Calculated properties

## cubic V6CoPd (Pm-3, No. 200)
r²SCAN results
maximum atomic magnetic moment μ_max: 0.96 Bohr magnetons
magnetisation μ_0M: 0.08 T
magnitude of the spin polarisation of the Fermi-level density of states: 24 %
energy change from FM to the most stable non-FM ordering: 11 meV per magnetic atom

## orthorhombic Rb2NiAuO4 (Amm2, No. 38)
r²SCAN results
calculated energy band gap: 0.64 eV

## orthorhombic ZrTiPd (Amm2, No. 38)
r²SCAN results
cell volume per atom: 18.1 Å^3/atom

## trigonal Ba3ZnNb2O9 (P-3m1, No. 164), pair: Nb Zn
a learned potential, in random cells that it relaxed and DFT didn't results
chemical ordering energy from an ML potential on its own optimized structures, without DFT reoptimization: 41 meV per atom

## orthorhombic Mg32Pt16AlSn15 (Fmm2, No. 42)
MS2 results
mass per unit volume: 7.64 g/cm^3
total DOS at the Fermi energy: 0.19 per eV per atom

## cubic MgZr3(111) surface (Pm-3m, No. 221)
r²SCAN results
work function: 4.01 eV

## BeGeP2 (I-42d)
r2SCAN+rVV10 results
formation enthalpy: -0.34 eV atom⁻¹

## trigonal Mg2Pd3Sb (P-3m1, No. 164), neutral missing Sb atom, Sb-rich
r²SCAN results
E_form: 2.15 eV

## tetragonal Ba3Nb5O15 (P4/mbm, No. 127)
r2SCAN+rVV10 results
formation enthalpy: -3.18 eV atom⁻¹

## monoclinic CsYW2O8(021) surface (C2/c, No. 15)
r²SCAN results
surface energy σ: 0.74 J/m^2

## hexagonal Ba2CrSbO6 (P6_3/mmc, No. 194)
r²SCAN results
modulus of rigidity: 91 GPa
Young's modulus E: 225 GPa

## tetragonal NiIr3(110) surface (I4/mmm, No. 139)
r²SCAN results
work function: 4.94 eV

## orthorhombic Sr2Sn (Pnma, No. 62)
HSE06 results
calculated E_g (direct): 0.59 eV
calculated band gap with SOC: 0.57 eV

## tetragonal Zr4TaAl3 (I4/mcm, No. 140), compare: elements
GGA-PBEsol results
GGA-PBEsol atomic volume: 19.30 Å^3/atom
formation energy calculated with the PBEsol functional: -0.361 eV atom⁻¹
largest magnetic moment on any atom in GGA-PBEsol: 0.00 Bohr magnetons

## spinel CoFe2O4
r2SCAN+U results
cell volume per atom: 10.8 Å^3/atom

## irarsite (IrAsS) (P2_13, No. 198)
HSE06 results
calculated E_g (direct): 2.90 eV
calculated band gap with SOC: 2.37 eV

## monoclinic Ca2Sn3O8 (C2/m, No. 12)
HSE06 results
remark: or more
HSE06 minimum direct CB1–CB2 splitting near the CBM: 3 eV

## tetragonal CaRh2Ge2(001) surface (I4/mmm, No. 139)
RPA, on RPBE's structures results
adsorption energy of CO in the random phase approximation: -0.38 eV

## rhombohedral Bi2Se3 (R-3m, No. 166)
r2SCAN+rVV10 results
net magnetic moment μ: 0.00 μB/atom

## BiScO3 (C2/c)
r²SCAN results
cell volume per atom: 13.8 Å^3/atom
experiment: BiScO3 (C2): volume 13.73 Å³/atom (diffraction)

## orthorhombic WIr2 (Pnma, No. 62)
r²SCAN results
signed spin polarisation of the current (majority +, minority −): 0.00 %
min. plasma freq. over all directions: 2.60 eV
highest Drude plasma frequency along any direction: 3.27 eV
ρλ: 30.5 10⁻¹⁶ Ω m²
ρλ figure of merit along the optimum axis: 23.4 10⁻¹⁶ Ω m²
resistivity times electron mean free path along the axis where the product is largest: 37.4 10⁻¹⁶ Ω m²

## olivine-type Mg2GeSe4
derived from HSE06, and from the study of doping limits (r2SCAN+rVV10, against HSE06's band edges) results
separation of the n-type and p-type Fermi-level pinning energies: 1.93 eV

## cubic LiInAl4S8 (F-43m, No. 216)
r²SCAN results
mass per unit volume: 3.07 g/cm^3
atomisation energy per atom: 4.23 eV atom⁻¹

## orthorhombic BaHgGeTe4(120) surface (Ama2, No. 40)
r²SCAN results
remark: perhaps lowered by a distortion
surface energy σ: 0.33 J/m^2